First-principles data

Compound & Symmetry & System & Theory & Result & expt. \\
\hline
IrInSn3 & Pmma & - & r2SCAN & optical reflectivity R at 450 nm 53 %; optical reflectivity R at 550 nm 56 %; optical reflectivity R at 633 nm 55 %; optical reflectivity R at 650 nm 54 % & - \\
AcRhPN & P4/nmm & - & r2SCAN & D(EF) with spin-orbit interaction 0.47 per eV per atom & - \\
C11H9N3O & P-1 & - & r2SCAN+rVV10 & mean atomic volume 9.1 Å³/atom & volume = 9.69 Å³/atom (173 K, diffraction) \\
Y6PdBi2 & P-62m & - & r2SCAN+rVV10 & DOS at EF 0.59 per eV per atom & - \\
FeNi7Pd2 & P2/m & - & r2SCAN & intraband plasma frequency 5.16 eV; Fermi-surface rms average of vF 3.56 ×10⁵ m/s; ρ0λ product 9.41 ×10⁻¹⁶ Ω m²; lowest plasma frequency ωp 4.38 eV; maximum Drude plasma frequency 6.13 eV; best-axis ρλ 5.92 ×10⁻¹⁶ Ω m² & - \\
CsTl3Br4 & Cmmm & - & r2SCAN+rVV10 & density of states effective mass for electrons 0.66 m_e; effective density of states in the conduction band at 300 K 1.4e+19 per cm³; energy difference between the first and second conduction bands 0.32 eV; hole effective mass 0.52 m_e; density of states effective mass of holes 0.71 m_e; effective density of states for holes at T = 300 K 1.5e+19 per cm³ & - \\
Sn3TeSeS & P21/m & 119Sn Mössbauer spectroscopy & r2SCAN+rVV10 & average Mössbauer isomer shift (IS) referenced to CaSnO3 or SnO2 3.29 mm/s & - \\
ScHf3Ru4 & Pmmm & - & r2SCAN & mean atomic volume 16.7 Å³/atom & - \\
HfZrIr4Zn2 & P4/mmm & - & r2SCAN & incompressibility 225 GPa & - \\
Y3ScCu4 & P4/mmm & - & r2SCAN & unscreened free-carrier plasma energy ħω_p 4.92 eV; smallest eigenvalue of the unscreened plasma frequency tensor 4.27 eV; lowest volume plasmon energy Ep 12.24 eV; plasmonic FOM (−Re ε/Im ε) at 633 nm 0.45; solar-weighted absorptance of an optically thick sample 39 %; light transmittance τv of a 10 nm layer 49 % & - \\
BiSc2RuO8 & Cmmm & - & r2SCAN & mean atomic volume 12.2 Å³/atom & - \\
Ca3Sc2ZrAs6 & C2/m & - & r2SCAN & real part of the dielectric function at 633 nm 3.3; Im(ε) at 633 nm 10 & - \\
Y3Mg2Cu7 & R-3m & - & r2SCAN & formation energy from the elements -0.13 eV/atom & - \\
FeAu2ScO6 & C2/c & - & r2SCAN+U & formation energy relative to the convex hull 133 meV/atom; density 8.00 g/cm^3; E_form (SOC) -1.425 eV/atom & - \\
TiAgIn & Cmcm & - & r2SCAN & mean Ti Bader volume 13.8 Å³; mean Ag Bader volume 19.6 Å³; mean In Bader volume 22.8 Å³ & - \\
ZrTa3Ga2 & Fmm2 & - & r2SCAN & C11 325 GPa; C12 97.8 GPa; C13 114 GPa; C22 333 GPa; C23 102 GPa; C33 311 GPa & - \\
BaAg2SnAs & I4mm & - & r2SCAN+rVV10 & partial DOS of Ba 5d states at EF per eV and Ba atom 0.24; partial DOS of Ag 4d states at EF per eV and Ag atom 0.055; partial DOS of Sn 5s states at EF per eV and Sn atom 0.029; partial DOS of Sn 5p states at EF per eV and Sn atom 0.54; partial DOS of As 4s states at EF per eV and As atom 0.023; partial DOS of As 4p states at EF per eV and As atom 0.20 & - \\
RbCuH2 & Fddd & - & r2SCAN shifted to the HSE06 gap & theoretical blueshift of the absorption onset from the bandgap 0.04 eV; optical absorption edge at 10 μm⁻¹ (direct transitions only) 3.01 eV; coefficient of direct absorption for 589 nm light 0.00 per μm; ideal solar conversion efficiency of a 0.5 micron thick PV cell without phonon-assisted absorption 11.5 % & - \\
Ba2Au5Zn5 & Pmmm & - & r2SCAN & real part of the dielectric function at 633 nm -15; Im(ε) at 633 nm 12 & - \\
MgAg4Zn3 & P4/mmm & - & r2SCAN & shear modulus G 27.0 GPa; elastic modulus (E) 74.0 GPa; Poisson ratio 0.37; density 8.45 g/cm^3; bulk modulus 95.9 GPa; universal elastic anisotropy (AU) 10 & - \\
La2Pt4Sn3Ge & P-4m2 & - & r2SCAN & electron occupation of the 4p subshell per germanium atom 2.8; barycentre of the filled part of the Ge 4p band referenced to the Fermi energy -3.51 eV & - \\
Sr7Cu44As23 & Fm-3m & - & r2SCAN & intraband plasma frequency 1.58 eV; Fermi-surface rms average of vF 2.04 ×10⁵ m/s; ρ0λ product 44.8 ×10⁻¹⁶ Ω m² & - \\
InNbF6 & R-3m & - & r2SCAN & electron effective mass in the ab plane 7.7 m_e; electron effective mass along c 14 m_e & - \\
BiSb3Te6 & P21/m & - & r2SCAN shifted to the HSE06 gap + spin-orbit coupling & theoretical blueshift of the absorption onset from the bandgap 0.21 eV; optical absorption edge at 10 μm⁻¹ (direct transitions only) 0.86 eV; coefficient of direct absorption for 589 nm light 63 per μm; ideal solar conversion efficiency of a 0.5 micron thick PV cell without phonon-assisted absorption 2.3 % & - \\